MS2 predicts that rhombohedral Sc2NO [R-3m, rhombohedral] has a mean atomic volume of 11 Å³ per atom.

r2SCAN gives YSc3In2N6 [P3m1] a mean atomic volume of 12 Å³ per atom.

HSE06 predicts that cubic perovskite BaSiO3 has a mean atomic volume of 11 Å³ per atom.

WC predicts that Ru2Pt [I4/mmm] has a mean atomic volume of 14 Å³ per atom.

MACE-MPA-0 (machine-learned potential) gives TaRhCoZn [I-4m2] a mean atomic volume of 14 Å³ per atom.

Measurements on unstrained Ba2CaWO6 (I4/m) find a volume of 14.76 Å³/atom (diffraction). rev-vdW-DF2 predicts that monoclinic Ba2CaWO6 (barium calcium tungsten oxide) [C2/m, monoclinic] (ε_[001] = -1%, uniaxial) has a mean atomic volume of 15 Å³ per atom.

r2SCAN gives tetragonal YAu2Ge2 (yttrium gold germanide) [I4/mmm, tetragonal] a mean atomic volume of 20 Å³ per atom.

PBEsol gives Rb2YScSe3S [Pm] a mean atomic volume of 27 Å³ per atom.

As measured, LaAlO3 (Pm-3m) has a volume of 11.08 Å³/atom (diffraction). optPBE-vdW predicts that LaAlO3 [R-3] has a mean atomic volume of 13 Å³ per atom.

r2SCAN gives tetragonal intermetallic Nb2Co2GaBi [I-42d, tetragonal] a mean atomic volume of 17 Å³ per atom.

PBEsol predicts that tetragonal intermetallic Y2ScZn3 [P4/mmm, tetragonal] has a mean atomic volume of 21 Å³ per atom.

HSEsol+SOC gives ScRhGaAl4 [P4/mmm] a mean atomic volume of 16 Å³ per atom.